Simulation summary

PW91 run on InBAsSb (space group P3m1) finished: V/N = 24.2 Å³ per atom
PET-OMAD-S (machine-learned potential) run on ordered W0.8Mo0.2N (space group P-6m2), +2% uniaxial strain along [0001] finished: V/N = 10.1 Å³ per atom
PBEsol run on GaAl3As4 (space group Amm2) finished: V/N = 22.8 Å³ per atom
PBEsol run on CsLaMoO5 (space group P4/nmm) finished: V/N = 18.6 Å³ per atom
LDA run on Cs2AuInBr6 (space group Fm-3m) finished: V/N = 31.0 Å³ per atom
GFN1-xTB (tight binding) run on zinc-blende GaN (space group F-43m) finished: V/N = 12.9 Å³ per atom; vs lab value: GaN (P63mc): volume = 11.52 Å³/atom (diffraction)
LDA run on Cr2OSCl2 (space group Pmm2) finished: V/N = 17.0 Å³ per atom
SevenNet-l3i5 (machine-learned potential) run on ordered In0.5Ga0.5AlO3 (space group R3), R3 order with 88% unlike pairs finished: V/N = 10.1 Å³ per atom
LDA run on WMoIrAg (space group Pmm2), -0.8% uniaxial strain along [100] finished: V/N = 14.8 Å³ per atom
MACE-MPA-0+D3(BJ) (machine-learned potential) run on InAl2As3 (space group C222) finished: V/N = 24.5 Å³ per atom
PET-OMAD-S (machine-learned potential) run on Pt3PdGe4 (space group Pm) finished: V/N = 16.1 Å³ per atom
MACE-MPA-0 (machine-learned potential) run on W2ReO9 (space group P-3m1) finished: V/N = 14.1 Å³ per atom
PBE+D3(BJ) run on ordered In0.4Ga0.4Al0.2Sb (space group Imm2), +3% biaxial strain in the (001) plane finished: V/N = 32.6 Å³ per atom
AM05 run on CoTi (space group Pm-3m) (remark: not the ground state) finished: V/N = 12.6 Å³ per atom
PBE run on GaBi5 (space group P-62m) finished: V/N = 31.0 Å³ per atom
PBE run on Ba2Ge (space group Pnma), +1% uniaxial strain along [100] finished: V/N = 40.0 Å³ per atom; vs lab value: unstrained Ba2Ge (Pnma): volume = 38.42 Å³/atom (diffraction)